DFT results

| Crystal | Symmetry | System | Method | Remark | Result | experimental value |
|---|---|---|---|---|---|---|
| Pd2CdZn6 | P-62m, #189 | - | rev-vdW-DF2 | - | ΔH_f -0.18 eV/atom | - |
| B4P3N | Imm2, #44 | - | v2-sregTM | - | calculated electronic band gap 0.49 eV | - |
| GeSe | P3m1, #156 | - | rVV10 | - | theoretical density 4.645 g/cm³; ⟨d_NN⟩ 2.623 Å; length of lattice vector a 3.796 Å; unit cell dimension c 4.343 Å; mean Se-site bond distance (CN = 3) 2.623 Å | GeSe (orthorhombic, Pnma): density 5.52 g/cm³ |
| GaAl2As2Sb | Imm2 | +1.2% biaxial strain in the (010) plane | BEEF-vdW | - | total energy per atom referenced to zero strain 2.807 meV atom⁻¹; mean in-plane normal stress in the tension-positive convention 1.462 GPa | - |
| ScInS2 | R-3m | - | PBEsol | - | incompressibility 54 GPa | - |
| wolframite InNbO4 | - | - | r2SCAN+D3(BJ) | - | mean atomic volume 12.0 Å^3/atom | volume 11.96 Å³/atom (diffraction) |
| Ni2B | I4/mcm, #140 | +2% equibiaxial strain in (001) | HSE06 | - | frequency of the lowest Γ-point optical mode (negative values denote imaginary frequencies) 122.5 cm-1 | - |
| LaTi2Si4 | I4/mmm, #139 | constrained to the LaTi2Ga4 lattice | PBEsol | - | basal-plane ρ_e-ph at 300 K 73.03 μΩ-cm; 300 K lattice-scattering resistivity along c 53.75 μΩ-cm; dimensionless electron–phonon coupling λ_el-ph 0.772; electron mean free path λ (300 K) 3.258 nm | - |
| Ti2Fe3P2 | R3m | - | PBEsol | - | calculated E_g^dir 0.995 eV | - |
| Zr2TaNbGe2 | P-4m2, #115 | - | PET-MAD-S 1.6 (machine-learned potential) | - | mean atomic volume 18.8 Å^3/atom | - |
| Y2O3 | C2/m, #12 | - | r²SCAN | - | mean atomic volume 13.5 Å^3/atom | Y2O3 (Ia-3): volume 15.07 Å³/atom (298 K, diffraction) |
| Na5H3F2 | C2/m, #12 | - | PET-MAD-S 1.6 (machine-learned potential) | - | incompressibility 30 GPa | - |
| SnSiO4 | P2/c | - | PBEsol | - | electron band mass 0.28 m0 | - |
| WTlOBr4 | C2/m, #12 | +0.8% equibiaxial strain in (100) | r2SCAN+rVV10 | - | frequency of the lowest Γ-point optical mode (negative values denote imaginary frequencies) -72.03 cm-1 | - |
| TiMo2Mn | F-43m, #216 | constrained to the WMo2Mn lattice | AM05 | - | calculated electronic band gap 0.00 eV | - |
| fluorite-type PtSn2 | - | (111)-plane biaxial strain: +2%, cell clamped out of plane | OFR2 | - | electronic density of states near the Fermi level (within about 0.2 eV) 0.357 states/eV per atom; average electron speed at the Fermi level 8.756 10⁵ m/s; total energy per atom referenced to zero strain 12.86 meV atom⁻¹; mean in-plane normal stress in the tension-positive convention 4.453 GPa | - |
| K2TlVSe4 | I-42m | +2% uniaxial strain along [001] | WC | - | calculated E_g^dir 1.191 eV | - |
| CuSnAsTe | R3m, #160 | - | LDA | - | ΔH_f -0.07 eV/atom | - |
| orthorhombic LaScO3 | Pnma | +1.6% biaxial strain in the (001) plane, other dimensions held | SCAN+rVV10 | - | total energy per atom referenced to zero strain 7.429 meV atom⁻¹; mean in-plane normal stress in the tension-positive convention 5.707 GPa | - |
| BaAgZn2Ga | Imm2 | at 2 GPa | HSE06 | - | mean atomic volume 22.4 Å^3/atom | - |
| CdHgSe2 | P-4m2 | at 8 GPa | Stillinger-Weber (force field) | without LO-TO splitting | highest optical phonon frequency at Γ 280 cm-1 | - |
| In3Al2N4As | R3m, #160 | -1% equibiaxial strain in (10-10) | PBEsol | without LO-TO splitting | highest optical phonon frequency at Γ 724 cm-1 | - |
| NiAl2 | P-62m | - | r²SCAN | - | basal-plane ρ_e-ph at 300 K 16.79 μΩ-cm; 300 K lattice-scattering resistivity along c 18.82 μΩ-cm; dimensionless electron–phonon coupling λ_el-ph 0.362; electron mean free path λ (300 K) 10.31 nm | - |
| AlB2-type MnB2 | - | - | HSE06 | - | electronic density of states near the Fermi level (within about 0.4 eV) 0.087 states/eV per atom; maximum local spin moment 3.615 μ_B | ordered moment 2.6 μB (powder, for Mn, neutron diffraction) |
| NbCuSn | P63/mmc, #194 | - | PBEsol | - | Debye temperature from elastic constants 298.7 K | - |
| ZrNbMo2Ge2 | P4mm, #99 | - | HSE06 | without LO-TO splitting | highest optical phonon frequency at Γ 276 cm-1 | - |
| Hg2Al | Cmmm, #65 | - | r2SCAN+D3(BJ)-ATM | - | mean atomic volume 21.8 Å^3/atom | - |
| Zn2SiSeS3 | P1, #1 | - | r²SCAN | without LO-TO splitting | highest optical phonon frequency at Γ 513 cm-1 | - |
| Tl4GeBi2S | I-42m, #121 | - | SevenNet-l3i5 (machine-learned potential) | - | ΔH_f 0.12 eV/atom | - |
| NbTa3CN3 | P3m1, #156 | - | PET-OMat-S (machine-learned potential) | - | second-order elastic constant C44 171.7 GPa; Poisson's ratio (Voigt–Reuss–Hill average) 0.243; polycrystalline P-wave velocity 6.748 km s⁻¹; polycrystalline transverse sound velocity 3.931 km s⁻¹; Debye temperature from elastic constants 581.5 K | - |
| NaZnSeH | R-3m | -1.5% biaxial strain in the (11-20) plane | PBEsol | without LO-TO splitting | highest optical phonon frequency at Γ 1658 cm-1 | - |
| K3Ta2BiO9 | P-3m1, #164 | (0001)-plane biaxial strain: +2.25%, cell clamped out of plane | HISS | without LO-TO splitting | highest optical phonon frequency at Γ 866 cm-1 | - |